Simulation summary

As measured, Pt (Fm-3m) has a volume of 15.08 Å³/atom (diffraction). With vdW-DF-cx, we obtain for Pt (platinum) a volume of 15.2 Å³/atom.
Calculations on YAl3 (space group Fm-3m) with WC yield a volume of 19.5 Å³/atom.
With DFT-PBE, we obtain for InGaSb2 (space group P3m1) (at 0.5 GPa) a volume of 32.8 Å³/atom.
Calculations on HgCd₅S₆ (space group P3m1, trigonal) with DFT (LDA) yield a volume of 24.5 Å³/atom.
With SevenNet-0 (machine-learned potential), we obtain for Ta4CN (space group P31m) (+1% biaxial strain in the (0001) plane) a volume of 14.0 Å³/atom.
Calculations on CoScLiH₅ (space group P4/nmm, tetragonal) (ε_biax = -3% in the (001) plane) with DFT-PBE yield a volume of 8.0 Å³/atom.
Calculations on half-Heusler TiCoSb (space group F-43m) with DFT (LDA) yield a volume of 16.1 Å³/atom.
Calculations on ZrSi3O8 (space group C2/m) with DFT-PBE yield a volume of 9.2 Å³/atom.
When unstrained ZrN (Fm-3m) is measured, the volume is 11.99 Å³/atom (diffraction). With DFT-PBEsol, we obtain for ZrN (zirconium mononitride) (space group P6₃/mmc, hexagonal) (ε_biax = +3% in the (0001) plane) a volume of 12.4 Å³/atom.
Experimentally, YNbO4 (C2/c) at ambient pressure has a volume of 12.22 Å³/atom (diffraction). With PET-OMAD-S (machine-learned potential), we obtain for YNbO4 (space group Cmmm) (at 7.5 GPa) a volume of 12.6 Å³/atom.
Calculations on Cr₄MgO₈ (space group F4̄3m, cubic) ((001)-layered antiferromagnetic order) with DFT-PBE yield a volume of 10.9 Å³/atom.
Calculations on CdSrF₄ (space group R3̄m, rhombohedral) (pressure: 8 GPa) with DFT-PBE yield a volume of 14.1 Å³/atom.
Calculations on PbBaCs₂Cl₆ (space group P4/mmm, tetragonal) with PBE+D3 yield a volume of 39.7 Å³/atom.
With MACE-MPA-0 (machine-learned potential), we obtain for Pb₃S₂Se (space group P3̄m1, trigonal) (uniaxial strain ε = +0.75% along [112̄0]) a volume of 28.3 Å³/atom.
Experimentally, Ga2O3 (C2/m) has a volume of 10.44 Å³/atom (273 K, diffraction). Calculations on κ-gallium(III) oxide (space group Pna2₁, orthorhombic) with CHGNet 0.3.0 (machine-learned potential) yield a volume of 10.6 Å³/atom.
Calculations on NbTaC₂ (space group C2/m, monoclinic) (uniaxial strain ε = +0.8% along [001]) with DFT-PBEsol yield a volume of 11.0 Å³/atom.
With MACE-MPA-0+D3(BJ) (machine-learned potential), we obtain for As₄S₃Se₃ (space group Cm, monoclinic) (ε_biax = -0.75% in the (100) plane) a volume of 23.0 Å³/atom.
With MACE-MPA-0 (machine-learned potential), we obtain for D022 titanium trialuminide a volume of 15.6 Å³/atom.
With PET-OMAD-S (machine-learned potential), we obtain for TiSiC2 (space group R3m) a volume of 11.6 Å³/atom.
With PBE+D3(BJ), we obtain for VInP₂I₂ (space group P6̄m2, hexagonal) (ε_biax = +0.5% in the (0001) plane) a volume of 25.4 Å³/atom.
Calculations on TiIn2 (space group I4/mmm) with DFT-PBEsol yield a volume of 20.6 Å³/atom.
Calculations on MoSeTe (space group P6̄m2, hexagonal) (ordered, space group P6̄m2, 7% unlike pairs) with rev-vdW-DF2 yield a volume of 22.9 Å³/atom.
Calculations on TiLa₂CaO₆ (space group R3̄, rhombohedral) with MACE-MPA-0 (machine-learned potential) yield a volume of 13.9 Å³/atom.
With SevenNet-l3i5 (machine-learned potential), we obtain for EuLiO2 (space group R-3m) a volume of 16.6 Å³/atom.